First-principles data

crystal	symmetry	system	method	result	lab value
In₂Ga₄AlP₇	R3m	under an applied pressure of 3 GPa	HSE06	cell parameter a 3.903 angstrom; c 67.19 angstrom; volumetric mass density 4.228 g cm⁻³; average nearest-neighbor distance 2.360 angstrom; minimum first-shell coordination distance d_min of P 2.330 angstrom; first-shell P bond distance (max.) 2.520 angstrom	-
Hf₃Ru₂Fe	P4/mmm	under an applied pressure of 12 GPa	GGA-PBEsol	cell parameter a 3.118 angstrom; c 9.326 angstrom; volumetric mass density 14.53 g cm⁻³; average nearest-neighbor distance 2.688 angstrom; average first-shell bond length around the Hf site 2.833 angstrom	-
FeCoMn	Pnma	-	r²SCAN	cell parameter a 4.245 angstrom; b 3.864 angstrom; c 7.320 angstrom; volumetric mass density 9.389 g cm⁻³; average nearest-neighbor distance 2.388 angstrom; minimum first-shell coordination distance d_min of Fe 2.384 angstrom	-
VGa₂O₄	Imma	-	r²SCAN	cell parameter a 5.862 angstrom; b 6.001 angstrom; c 8.441 angstrom; volumetric mass density 5.691 g cm⁻³; average nearest-neighbor distance 1.939 angstrom	-
Gd₃S₂F₄	I4/mmm	uniaxial [001] strain of +1.5%	GGA-PBEsol	cell parameter a 3.854 angstrom; c 19.63 angstrom; volumetric mass density 6.968 g cm⁻³; average nearest-neighbor distance 2.517 angstrom; minimum first-shell coordination distance d_min of Gd 2.338 angstrom; first-shell Gd bond distance (max.) 2.795 angstrom	-
Zr₈Zn₄InGa₃	Immm	-4.5% (010) biaxial strain	r²SCAN	cell parameter a 5.825 angstrom; b 8.390 angstrom; c 11.93 angstrom; volumetric mass density 7.490 g cm⁻³; average nearest-neighbor distance 2.890 angstrom; minimum first-shell coordination distance d_min of Zr 2.892 angstrom	-
Sr2FeCuO4	C2/m	at 4.5 GPa	r²SCAN	cell parameter a 15.64 angstrom; b 3.492 angstrom; c 8.269 angstrom; volumetric mass density 5.276 g cm⁻³; average nearest-neighbor distance 1.977 angstrom	-
Th3P4-type U₃Sb₄	-	+1.6% (111) biaxial strain	GGA-PBEsol	cell parameter a 9.008 angstrom; volumetric mass density 10.92 g cm⁻³; average nearest-neighbor distance 3.062 angstrom; minimum first-shell coordination distance d_min of U 3.059 angstrom; first-shell U bond distance (max.) 3.191 angstrom; ε⊥ (normal to the (111) plane) -1.413 %	unstrained U3Sb4 (Th3P4 type, I-43d): a = 9.112 Å
Nb2CrFe3	P63/mmc	+2.4% uniaxial strain along [0001]	GGA-PBEsol	cell parameter a 4.763 angstrom; c 7.804 angstrom; volumetric mass density 8.778 g cm⁻³; average nearest-neighbor distance 2.490 angstrom; minimum first-shell coordination distance d_min of Cr 2.408 angstrom; first-shell Cr bond distance (max.) 2.408 angstrom	-
Y₂Al₃GaN₆	P4mm	under an applied pressure of 5 GPa	r²SCAN	cell parameter a 3.092 angstrom; c 13.65 angstrom; volumetric mass density 5.249 g cm⁻³; average nearest-neighbor distance 1.986 angstrom; average Al-site bond length (6 nearest neighbors) 2.168 angstrom	-
wolframite-type MnMoO₄	P2/c	-1.5% (001) biaxial strain	r²SCAN	cell parameter a 4.685 angstrom; b 5.645 angstrom; c 5.013 angstrom; volumetric mass density 5.383 g cm⁻³; average nearest-neighbor distance 1.872 angstrom; minimum first-shell coordination distance d_min of Mo 1.793 angstrom	unstrained MnMoO4 (C2/m): density = 4.05 g/cm³
LaY5As6	C2/m	-1% biaxial strain in the (010) plane	r²SCAN	cell parameter a 7.143 angstrom; b 12.57 angstrom; c 7.143 angstrom; volumetric mass density 5.673 g cm⁻³; average nearest-neighbor distance 2.893 angstrom; minimum first-shell coordination distance d_min of As 2.858 angstrom	-
MoSe₂	P-6m2	under an applied pressure of 2 GPa	r2SCAN+rVV10	cell parameter a 3.286 angstrom; c 19.66 angstrom; volumetric mass density 6.883 g cm⁻³; average nearest-neighbor distance 2.522 angstrom	MoSe2 (P63/mmc) at ambient pressure: density = 6.9 g/cm³
VWRu₂Ni₄Si₁₀	C2	-	r²SCAN	cell parameter a 5.523 angstrom; b 16.50 angstrom; c 5.521 angstrom; volumetric mass density 6.288 g cm⁻³; average nearest-neighbor distance 2.352 angstrom; β angle of the conventional unit cell 90.64 °	-
Sn₅SiC₄	Cm	under an applied pressure of 16 GPa	r²SCAN	cell parameter a 10.14 angstrom; b 3.341 angstrom; c 9.430 angstrom; volumetric mass density 7.363 g cm⁻³; average nearest-neighbor distance 1.988 angstrom; minimum first-shell coordination distance d_min of Si 2.691 angstrom	-
C₁₆H₁₀HgN₄O₂	P-1	-	rVV10	cell parameter a 4.592 angstrom; b 7.355 angstrom; c 10.76 angstrom; volumetric mass density 2.399 g cm⁻³; average nearest-neighbor distance 1.207 angstrom	a = 4.555, b = 7.537, c = 10.635 Å (single crystal, 85 K, single-crystal X-ray diffraction, on the paper's own axes)